Computed values

Calculations on Al3YO6 in C2/c with r²SCAN yield a compression modulus of 171 GPa. With r²SCAN, we obtain for Cd3BeO4 in Pnma a ΔHf of -1.56 eV per atom. With r²SCAN, we obtain for delafossite AlAuO2 in R-3m a ΔHf of -2.08 eV per atom. Calculations on K2BaOTe in Imma with HSE06+D3 yield a calculated minimum direct energy gap of 2.84 eV, a calculated fundamental gap including spin–orbit effects of 2.78 eV, a density of 4.20 g/cm^3 and a signed distance to the hull of all other phases (positive above) of 59 meV per atom. With r²SCAN, we obtain for Li5AlF8 in P63mc a density of 2.73 g/cm^3, a signed distance to the hull of all other phases (positive above) of 18 meV per atom and an atomization energy per atom of 4.69 eV per atom. With r²SCAN+rVV10, we obtain for Cs3Ga2AlTe6 in C2/c a net magnetic moment μ of 0.00 Bohr magnetons per atom. With r²SCAN+rVV10, we obtain for the (21-30) surface of AlAs in P63mc a surface energy γ of 1.00 J/m². Calculations on AlTe in P2/m with r²SCAN+rVV10 yield a net magnetic moment μ of 0.00 Bohr magnetons per atom. With r²SCAN, we obtain for the (110) surface of Er4WN4 in P4/nmm a surface energy γ of 1.42 J/m². With r²SCAN+rVV10, we obtain for Cd3Cs2S4 in Ccce a shear modulus μ of 14 GPa and an elastic modulus (E) of 35 GPa. Calculations on Zr2La2O7 pyrochlore with HSE06, of the electrons alone, at long wavelengths yield a birefringence Δn of 0.000 and a refractive index of 2.045. Calculations on HgBe3Te4 in I-42m with DD-r²SCANH with spin-orbit coupling yield a calculated band gap of 1.78 eV. Calculations on PbGe6O14 in C2/m with r²SCAN+rVV10 yield a shear modulus μ of 127 GPa and an elastic modulus (E) of 323 GPa. Calculations on the (0001) facet of NiY2 in P3m1 (spin polarization neglected) with PBEsol yield a surface energy γ of 1.09 J/m². With r²SCAN, we obtain for the (210) surface of BaSr2BiI2Br in P4/mmm a surface energy γ of 0.31 J/m². With r²SCAN, we obtain for interstitial H in TaIrSi in Pnma an Eb of one added H atom of -0.63 eV, a volume change on inserting one H atom of 1.8 Å3 and a change in the cell's net magnetic moment due to a single hydrogen interstitial of 0.00 μ_B. Calculations on Cl on S's site in Na2PbS2 in P-3m1 with a hydrogen-like model (on r²SCAN's band mass) (remark: a hydrogen-like estimate) yield a donor transition level of the dopant below the conduction-band minimum of 0.00 eV and a trap depth of the deepest defect level, relative to the nearest band edge of 0.00 eV. Calculations on Sc2O2Te in I4/mmm with G0W0 with spin-orbit coupling yield a calculated band gap of 1.05 eV. Calculations on CdAgBa3S3F3 in C222 with G0W0 with spin-orbit coupling yield a calculated band gap of 3.55 eV. With r²SCAN, we obtain for Hf2Ta2B2C3 in P-6m2 a net magnetic moment μ of 0.00 Bohr magnetons per atom. In the lab, Sc5Si3 (P63/mcm) shows a density of 3.3 g/cm³ (Mn5Si3 type). With r²SCAN, we obtain for Sc5Si3 in P63/mcm a density of 3.27 g/cm^3, a signed distance to the hull of all other phases (positive above) of -90 meV per atom, an atomization energy per atom of 5.08 eV per atom and a N(EF) of 0.60 per eV per atom. Experimentally, HfO2 (P21/c) has a volume of 11.53 Å³/atom (diffraction). Calculations on monoclinic HfO2 in P21/c with r²SCAN yield an atomic volume of 11.5 Å^3/atom. Experiment gives MnLiO2 (Pmmn) an ordered moment of 3.69 μB (for Mn, at 11 K, by neutron diffraction, on a powder). With r²SCANh, we obtain for t-MnLiO2 a maximum atomic magnetic moment μ_max of 3.26 μ_B, a saturation magnetic polarisation Js of 0.00 T and an E(lowest non-FM order) − E(FM) of -65 meV per magnetic atom. With r²SCAN, we obtain for the (10-11) facet of Al3VHfSc in R3m a surface energy γ of 1.79 J/m².